Calculations on BaB2H2 (space group P-3m1, trigonal) with DFT (PBE) yield a volume per atom of 11.5 Å³ per atom. Calculations on ordered Mg0.5Zn0.5O (space group P3m1, trigonal) with DFT-LDA yield a volume per atom of 11.3 Å³ per atom. With r2SCAN meta-GGA, we obtain for AlRhTaTi (space group P4mm, tetragonal) a volume per atom of 15.8 Å³ per atom. With DFT (PBEsol), we obtain for Mg3CaS4 (space group Pm-3m, cubic) a volume per atom of 18.8 Å³ per atom. Calculations on ordered In0.5Ga0.5N (space group P-4m2, tetragonal) with DFT (PBEsol) yield a volume per atom of 13.3 Å³ per atom. Calculations on Ni2LaB2C (space group I4/mmm, tetragonal) with r2SCAN meta-GGA yield a volume per atom of 11.6 Å³ per atom. Calculations on Mg2BaAs2 (space group C2/m, monoclinic) with DFT (PBEsol) yield a volume per atom of 26.4 Å³ per atom. With DFT-LDA, we obtain for BN (space group P-6m2) (+1.5% biaxial strain in the (0001) plane) a volume per atom of 8.8 Å³ per atom. Experimentally, unstrained BN (F-43m) has a volume of 5.91 Å³/atom (diffraction). With EDIP (force field), we obtain for 3C-SiC (space group F-43m, cubic) (uniaxial [110] strain of -1%) a volume per atom of 10.3 Å³ per atom. When unstrained SiC (F-43m) is measured, the volume is 10.35 Å³/atom (diffraction). Calculations on B2AsSb (space group P-4m2, tetragonal) (at p = 4 GPa) with r2SCAN meta-GGA yield a volume per atom of 15.4 Å³ per atom. Calculations on Al3Pt (space group P-6m2, hexagonal) with vdW-DF2 yield a volume per atom of 17.5 Å³ per atom. With SevenNet-0 (machine-learned potential), we obtain for CuPdAuIn (space group P3m1, trigonal) a volume per atom of 19.6 Å³ per atom. With PET-OMAD-S (machine-learned potential), we obtain for rutile GeO2 (space group P42/mnm, tetragonal) (at p = 4 GPa) a volume per atom of 9.3 Å³ per atom. Experimentally, GeO2 (P42/mnm) at ambient pressure has a volume of 9.20 Å³/atom (diffraction). Calculations on zinc-blende CdS (space group F-43m) (+2.25% biaxial strain in the (110) plane) with Stillinger-Weber (force field) yield a volume per atom of 25.7 Å³ per atom. Measurements on unstrained CdS (F-43m) find a volume of 24.81 Å³/atom (diffraction). With DFT-LDA, we obtain for B2NAs (space group P-4m2, tetragonal) a volume per atom of 9.3 Å³ per atom. Calculations on inverse perovskite AlSc3C with MS2 yield a volume per atom of 18.4 Å³ per atom.